DFT-r2SCAN gives an O-on-C substitution in monoclinic Hf₅C₂N₃ [C2/m] (1 in 6) a lattice parameter a of 5.603 angstrom, a length of lattice vector b of 3.236 angstrom, a c-axis lattice parameter of 13.28 angstrom, a mean dopant–neighbour distance over the 6 closest atoms of 2.367 angstrom and a per-atom volume change ΔV/V_0 of -0.422 %.
DFT (LDA) gives rhombohedral TiVO₃ [R3c] a lattice parameter a of 4.889 angstrom and a c-axis lattice parameter of 13.92 angstrom.
DFT-PBE predicts that rhombohedral AgCrSe₂ [R3m] (under +1% of biaxial strain in the (0001) plane) has a lattice parameter a of 3.792 angstrom and a c-axis lattice parameter of 20.91 angstrom. When unstrained AgCrSe2 (hexagonal delafossite-type, polar R3m) is measured, a = 3.68, c = 21.225 Å.
DFT-PBE gives a Te-on-As substitution (next to 2 Al and 2 Ga) in orthorhombic Ga₂AlAs₃ [Imm2] (1 in 15) a lattice parameter a of 4.119 angstrom, a length of lattice vector b of 12.31 angstrom, a c-axis lattice parameter of 5.805 angstrom, a mean dopant–neighbour distance over the 4 closest atoms of 2.735 angstrom and a per-atom volume change ΔV/V_0 of 2.892 %.
DFT-PBEsol gives tetragonal Ni₂FePt [P4/mmm] a lattice parameter a of 2.572 angstrom, a c-axis lattice parameter of 3.616 angstrom, a theoretical density of 12.79 g/cm³, a mean NN distance of 2.564 angstrom, an average distance from Fe to its 12 nearest neighbors of 2.567 angstrom and an average distance from Pt to its 12 nearest neighbors of 2.567 angstrom.
DFT-PBE gives Ga substituting for Cd (site 5 of 6) in Cd3S2Se [P3m1] (1 in 18) a lattice parameter a of 4.243 angstrom, a c-axis lattice parameter of 20.81 angstrom and a per-atom volume change ΔV/V_0 of -0.153 %.
DFT-PBEsol gives tetragonal Pb₂TiNbO₆ [P4/mmm] a lattice parameter a of 3.982 angstrom and a c-axis lattice parameter of 7.969 angstrom.
DFT (LDA) gives an As-on-Si substitution (next to 4 Pt, 3 Si and 3 Zr) in orthorhombic ZrPtSi₂ [Pmn2₁] (6.25% As) a lattice parameter a of 4.074 angstrom, a length of lattice vector b of 5.716 angstrom, a c-axis lattice parameter of 5.294 angstrom, a mean dopant–neighbour distance over the 10 closest atoms of 2.719 angstrom and a per-atom volume change ΔV/V_0 of 0.847 %.